Computed values

Within BLYP, VMn [Imma, #74] is found to have a density of states within about 0.2 eV of the Fermi level of 0.745 states/eV per atom and a mean Fermi velocity of 4.207 10⁵ m/s. PbGe3O8 [C2/m] (on the lattice of SnGe3O8) was studied in r²SCAN, where its calculated smallest direct gap equals 1.466 eV. Al₃Se₄ [R3̄m, #166] (cell parameters taken from In₃Se₄) was studied in r2SCAN+D3(BJ), where its density of states within about 0.2 eV of the Fermi level equals 0.180 states/eV per atom. Within PET-MAD-S 1.6 (machine-learned potential), Zn2SnGeN4 [Pmn21] (remark: without LO-TO splitting) is found to have a top optical phonon of 723 cm⁻¹. CuAg₂PCl₆ [R3, #146] was studied in r2SCAN+D3(BJ) (remark: doubtful), where its hole mass (harmonic mean over directions) equals 1.360 m_e. CsRbNaAs [P63mc] (at 1 GPa) was studied in r2SCAN+D3(BJ)-ATM, where its calculated band gap equals 0.77 eV. CoNi₅S₈ [F4̄3m, #216] (ε_[110] = +0.8%, uniaxial) was studied in PBEsol, where its density of states within about 0.4 eV of the Fermi level equals 0.578 states/eV per atom, its energy relative to the unstrained cell equals 0.373 meV/atom and its uniaxial stress, positive in tension equals 1.105 GPa. BaZrN₂ [I4̄2d, #122] was studied in HSE06, where its calculated smallest direct gap equals 3.172 eV and its hole mass (harmonic mean over directions) equals 0.810 m_e. In the lab, BaZrN2 (P4/nmm) shows a smallest direct gap of 1.99 eV (298 K, diffuse reflectance). RbFeSe₂ [C2/c, #15] was studied in rMGGAC, where its largest spin moment on one atom equals 3.464 μB. As measured, it has an ordered moment of 2.66 μB (for Fe, by neutron diffraction). Hf₅ZrSe₃ [R3, #146] was studied in MACE-MPA-0 (machine-learned potential) (remark: without LO-TO splitting), where its top optical phonon equals 186 cm⁻¹. Within r²SCAN, MgCr2O4 [Fd-3m] (remark: not the ground state) is found to have a bulk modulus of 196 GPa. Experiment gives it a bulk modulus of 189 GPa (spinel). Within PBEsol, LiAgBi₂Se₄ [P2/m, #10] is found to have an energy of formation of -0.49 eV per atom. Hf₃Ta₂Co₂ [C2/m, #12] was studied in r²SCAN, where its volume equals 17.4 Å³ per atom. Within BEEF-vdW, SrTeSe₂ [P4mm, #99] (remark: doubtful: the k-mesh, or the interpolation on it, may be too coarse) is found to have a density of states within about 0.2 eV of the Fermi level of 0.029 states/eV per atom. CrIr₃ [Pm3̄m, #221] was studied in TPSS, where its net moment equals 0.30 μB per atom. Within PBEsol, In₂Au₄SbP [I4/mmm, #139] (remark: doubtful) is found to have a density of states within about 0.2 eV of the Fermi level of 0.459 states/eV per atom. SrCaNb2O6 [P4/mmm] was studied in MACE-MPA-0 (machine-learned potential) (remark: without LO-TO splitting), where its top optical phonon equals 619 cm⁻¹. Within HSE06, Au₂CuSbS₄ [I4̄2m, #121] (remark: doubtful: it includes the strain energy of another functional's geometry) is found to have an energy of formation of -0.02 eV per atom. Within PBEsol, Ga2Sb4N3P3 [P3m1] (on the lattice of Ga2Al4N3P3) is found to have a density of states within about 0.4 eV of the Fermi level of 0.293 states/eV per atom. TiPt₂S₃Se₃ [Cm, #8] was studied in rev-vdW-DF2, where its density equals 6.979 g/cm³, its mean distance to the nearest neighbour equals 2.432 Å, its lattice constant a equals 12.38 Å, its lattice constant b equals 3.595 Å, its lattice constant c equals 8.612 Å and its β of the conventional cell equals 106.8 °. Within HSE06, Cu₄BeZnGe₂Se₆Te₂ [Pm, #6] is found to have a calculated smallest direct gap of 0.484 eV. Within GW (G₀W₀@HSE06), In₂Ga₃AlAs₆ [C222, #21] ((001) plane strained biaxially by +3%, remaining dimensions unchanged) is found to have a calculated band gap of 0.79 eV. Co₅Pd [P4/mmm, #123] (+3% biaxial strain parallel to (110)) was studied in PBEsol, where its density of states within about 0.2 eV of the Fermi level equals 1.151 states/eV per atom, its spin polarisation near the Fermi level equals -73.32 %, its largest spin moment on one atom equals 1.723 μB and its mean in-plane stress, positive in tension equals 6.712 GPa. CuNbMo₁₄ [Cmmm, #65] (at 2 GPa) was studied in PBEsol, where its density of states within about 0.4 eV of the Fermi level equals 0.679 states/eV per atom. LiSnAs [R3̄m, #166] was studied in LDA, where its calculated band gap equals 0.00 eV. Within PBEsol, TaRhNiZn [I4̄m2, #119] is found to have a volume of 13.5 Å³ per atom. Within PBEsol, wurtzite mercury telluride (cell parameters taken from CdTe) is found to have a mean distance to the nearest neighbour of 2.811 Å and a mean distance from the Hg site to its 4 nearest neighbours of 2.812 Å. Within PET-OMat-S (machine-learned potential), HfIr6Sn [P4/mmm] is found to have an energy of formation of -0.40 eV per atom. ordered In₀.₅Ga₀.₅P [P3m1, #156] was studied in r²SCAN, where its energy of formation equals -0.40 eV per atom. Within PBEsol, Na₂SrCdSb₂ [P4̄m2, #115] is found to have a shear modulus (Hill average) of 10.41 GPa, a Young's modulus (Hill average) of 27.21 GPa, an elastic constant C11 of 44.80 GPa, an elastic constant C12 of 11.07 GPa and an elastic constant C13 of 13.55 GPa. Within HSE06, Hf2Zr2C2SeS [P3m1] (P3m1 order with 37% unlike pairs) (remark: doubtful: it includes the strain energy of another functional's geometry) is found to have an energy relative to the P-6m2 order with 32% unlike pairs of 0.635 meV/atom. Within r²SCAN, krypton [P6₃/mmc, #194] (ε_[11̄00] = +1%, uniaxial) (remark: doubtful) is found to have a hole mass (harmonic mean over directions) of 3.208 m_e.